At the PBE+U level, Pb₂NiNb₂O₈ (P2₁/m) shows a computed E_CBM − E_VBM over the mesh k-points only (may exceed the true E_g, taken as 0 if below 0.1 eV) of 2.78 eV.
At the MACE-MPA-0+D3(BJ) (machine-learned potential) level, Ca₅As₃H (P6₃/mcm) (-1% (0001) biaxial strain) shows a cell volume per atom of 22.1 Å³ per atom.
At the MACE-MPA-0 (machine-learned potential) level, Zr3Si3N8 (R3) (remark: without LO-TO splitting) shows a highest optical phonon frequency at Γ of 696 1/cm.
According to PBEsol, Sc3GaAl2N6 (Cm) has a m_e* of 0.28 m_0.
According to r²SCAN+rVV10, Ga₃Ge₂ (R3̄m) (remark: doubtful: it includes the strain energy of another functional's geometry) has a formation energy per atom of 0.33 eV atom⁻¹.
At the SevenNet-l3i5 (machine-learned potential) level, orthorhombic-I ZrO2 (Pbca) shows an energy difference ΔE with respect to the fluorite structure of -60.91 meV atom⁻¹.
According to PBE, MoCr₂Si₆ (C222) (+0.5% (001) biaxial strain) has an E_strain of 0.736 meV atom⁻¹ and a direction-averaged in-plane stress σ_ip (positive for tension) of 1.984 GPa.
According to PBE, Sc2AlN3 (C2/m) (on the lattice of Sc2GaN3) has an average nearest-neighbor distance ⟨d_NN⟩ of 2.179 angstrom and an avg. NN distance at the Al site (6 neighbors) of 2.167 angstrom.
When unstrained CsGaTe2 (C2/c) is measured, the volume is 38.40 Å³/atom (diffraction). At the PET-MAD-S 1.6 (machine-learned potential) level, CsGaTe₂ (C2/c) (-3% (010) biaxial strain) shows a cell volume per atom of 38.6 Å³ per atom.
At the PET-OMat-S (machine-learned potential) level, InAgCu₂ (P3̄m1) shows a frequency of the lowest Γ-point optical mode (negative values denote imaginary frequencies) of 60.08 1/cm.
According to PBE, W4Fe2B (Fd-3m) has a length of lattice vector a of 11.44 angstrom.
At the PBEsol level, Al₅B₂P₇ (Imm2) (+3% (001) biaxial strain) shows a cell volume per atom of 18.2 Å³ per atom.